Computed values

LDA predicts that tetragonal IrSc$_{2}$Mg in P4/mmm has a formation energy of -0.56 eV/atom.

mBEEF gives tetragonal ZrYTe in P4/nmm a formation energy of -0.95 eV/atom.

r²SCAN-L predicts that Cu2InScO4 in C2/m (remark: doubtful: it includes the strain energy of another functional's geometry) has a formation energy of -1.91 eV/atom.

HSE06 gives AlB2-type NbB2 in P6/mmm (remark: doubtful: it includes the strain energy of another functional's geometry) a formation energy of -0.81 eV/atom. In the lab, it shows a formation enthalpy of -251.2 kJ/mol (298 K).

r2SCAN predicts that tetragonal AuLa$_{2}$Sr in P4mm has a formation energy of -0.38 eV/atom.

r²SCAN+rVV10 gives triclinic Hf$_{2}$Hg$_{3}$Cs$_{2}$S$_{8}$ in P$\bar{1}$ (remark: doubtful: it includes the strain energy of another functional's geometry) a formation energy of -1.14 eV/atom.

PBEsol gives Hg7S5Te2 in R3m a formation energy of -0.15 eV/atom.

HSE06 gives hexagonal Cu$_{3}$MgB in P6$_{3}$/mmc (remark: doubtful: it includes the strain energy of another functional's geometry) a formation energy of 0.11 eV/atom.

r²SCAN+rVV10 gives Ba2NiGe in R3m a formation energy of -0.39 eV/atom.

r²SCAN+D3(BJ) predicts that monoclinic ZnCd$_{2}$MgSe$_{4}$ in Pm (remark: doubtful: it includes the strain energy of another functional's geometry) has a formation energy of -0.92 eV/atom.

PBEsol predicts that Cd3Zn4Se7 in R3m has a formation energy of -0.60 eV/atom.

vdW-DF2 predicts that trigonal Zn$_{2}$AgNi$_{2}$Ca in P$\bar{3}$m1 has a formation energy of -0.22 eV/atom.

PET-MAD-S 1.6 (machine-learned potential) predicts that monoclinic K$_{2}$GeBr$_{4}$ in C2/m has a formation energy of -1.48 eV/atom.

r2SCAN gives RbOsF6 in R-3m a formation energy of -2.42 eV/atom.

r²SCAN+rVV10 predicts that Au4Mg3In5 in P-43m has a formation energy of -0.40 eV/atom.

PBEsol predicts that HfTi2GeO8 in Cmmm has a formation energy of -2.83 eV/atom.

OFR2 predicts that tetragonal CdBa$_{3}$N$_{2}$O in P4/mmm (remark: doubtful: it includes the strain energy of another functional's geometry) has a formation energy of -1.09 eV/atom.

PBEsol predicts that InGa2B2As5 in R3m has a formation energy of 0.08 eV/atom.

PBEsol predicts that V2Fe3Al in P4/mmm has a formation energy of -0.35 eV/atom.

r²SCAN+D3(BJ) predicts that BaSi2 in P63mc (remark: doubtful: it includes the strain energy of another functional's geometry) has a formation energy of -0.37 eV/atom. Experiment gives BaSi2 (Pnma) a formation enthalpy of -140 kJ/mol, or -0.484 eV/atom (powder, Knudsen effusion vapour pressures).

PET-MAD-S 1.6 (machine-learned potential) gives cubic YLaCd$_{4}$ in F$\bar{4}$3m a formation energy of -0.38 eV/atom.

r2SCAN gives tetragonal Rh$_{2}$MoMg in P4/mmm a formation energy of -0.33 eV/atom.

vdW-DF2 gives trigonal Al$_{2}$Ta$_{3}$ZrC$_{2}$ in P3m1 a formation energy of -0.55 eV/atom.

HSE06 predicts that rhombohedral Fe$_{3}$VZr$_{2}$ in R$\bar{3}$m (remark: doubtful: it includes the strain energy of another functional's geometry) has a formation energy of -0.14 eV/atom.

PBEsol gives chalcopyrite CuBSe$_{2}$ a formation energy of -0.13 eV/atom.

SevenNet-0 (machine-learned potential) predicts that tetragonal Co$_{2}$Ti$_{2}$Dy in I4/mmm (remark: doubtful: it relaxed to a cell whose proportions differ from the given one's by over 8%) has a formation energy of -0.35 eV/atom.

r2SCAN gives CaMgGe2Al in I-4m2 a formation energy of -0.40 eV/atom.

PET-OMat-S (machine-learned potential) gives rhombohedral Sn$_{3}$Ge$_{6}$Si in R3m a formation energy of 0.07 eV/atom.

PBEsol predicts that Fr2Na3I3Cl2 in Cm has a formation energy of -1.62 eV/atom.

r2SCAN predicts that Sc4PAsBiSb in P2/m has a formation energy of -1.30 eV/atom.

LAK predicts that hexagonal Ir$_{2}$B$_{3}$ in P6$_{3}$/mmc has a formation energy of -0.13 eV/atom.

MACE-MPA-0+D3(BJ) (machine-learned potential) predicts that triclinic NiK$_{4}$P$_{2}$S$_{8}$ in P$\bar{1}$ has a formation energy of -0.94 eV/atom.